YB2C2 (P4/mbm): theory against experiment

### Shear modulus
| source | value | notes |
|---|---|---|
| PET-OMAD-S (machine-learned potential) | 132.8 GPa | calculated |
| GGA-PBEsol | 132.7 GPa | calculated |
| r2SCAN+rVV10 | 133 GPa | calculated |
| r²SCAN | 131 GPa | calculated |
| PET-MAD-S 1.6 (machine-learned potential) | 104.1 GPa | calculated |
| experiment | 87 GPa | polycrystal |

### Young's modulus
| source | value | notes |
|---|---|---|
| r2SCAN+rVV10 | 324 GPa | calculated |
| PET-MAD-S 1.6 (machine-learned potential) | 261.2 GPa | calculated |
| GGA-PBEsol | 321.7 GPa | calculated |
| PET-OMAD-S (machine-learned potential) | 321.4 GPa | calculated |
| r²SCAN | 318 GPa | calculated |
| experiment | 207 GPa | polycrystal |

### Band gap
| source | value | notes |
|---|---|---|
| MS-B86bl | 0.00 eV | calculated |
| LDA | 0.00 eV | calculated |
| r²SCAN | 0.00 eV | calculated |
| GGA-PBEsol | 0.00 eV | calculated |
| GGA-PBE | 0.00 eV | calculated |
| optB88-vdW | 0.00 eV | calculated |
| optB86b-vdW | 0.00 eV | calculated |
| SCAN | 0.00 eV | calculated |
| TPSS | 0.00 eV | calculated |
| r2SCAN+rVV10 | 0.00 eV | calculated |
| revTPSS | 0.00 eV | calculated |
| HSE06 | 0.00 eV | calculated |
| experiment | 0 eV | a metal, no gap |

### Debye temperature
| source | value | notes |
|---|---|---|
| PET-OMAD-S (machine-learned potential) | 832 K | calculated |
| GGA-PBEsol | 832.1 K | calculated |
| r²SCAN | 828.9 K | calculated |
| PET-MAD-S 1.6 (machine-learned potential) | 745.6 K | calculated |
| experiment | 680 K | polycrystal, calorimetric, T^3 term of the heat capacity |

### Lattice constant c
| source | value | notes |
|---|---|---|
| GGA-PBE | 3.575 Å | calculated |
| r²SCAN | 3.584 Å | calculated |
| GGA-PBEsol | 3.494 Å | calculated |
| experiment | 3.561 Å | powder X-ray diffraction |
| experiment | 3.551 Å | polycrystal, powder X-ray diffraction |

### Lattice constant a
| source | value | notes |
|---|---|---|
| GGA-PBE | 5.349 Å | calculated |
| r²SCAN | 5.334 Å | calculated |
| GGA-PBEsol | 5.327 Å | calculated |
| experiment | 5.351 Å | powder X-ray diffraction |

### Bulk modulus
| source | value | notes |
|---|---|---|
| PET-MAD-S 1.6 (machine-learned potential) | 177.8 GPa | calculated |
| PET-OMAD-S (machine-learned potential) | 184.6 GPa | calculated |
| r²SCAN | 185 GPa | calculated |
| GGA-PBEsol | 186 GPa | calculated |
| r2SCAN+rVV10 | 188 GPa | calculated |
| experiment | 116 GPa | polycrystal |

### Electron-phonon coupling
| source | value | notes |
|---|---|---|
| linear response in PBEsol | 0.42 | calculated |
| linear response in r2SCAN | 0.5 | calculated |
| r²SCAN | 0.5 | calculated |
| GGA-PBEsol | 0.433 | calculated |
| experiment | 0.4 | polycrystal, by McMillan's formula, McMillan formula with Tc = 1.0 K |

### Superconducting temperature
| source | value | notes |
|---|---|---|
| anisotropic Eliashberg theory in PBEsol | 1.1 K | calculated |
| isotropic Eliashberg theory in r2SCAN | 2.7 K | calculated |
| r2SCAN, by Allen and Dynes formula | 3.3 K | calculated |
| r²SCAN | 2.7 K | calculated |
| isotropic Eliashberg theory in PBEsol | 1 K | calculated |
| anisotropic Eliashberg theory in r2SCAN | 2.8 K | calculated |
| r2SCAN, by McMillan's formula | 3.2 K | calculated |
| experiment | 1 K | by heat capacity, on a textured polycrystal |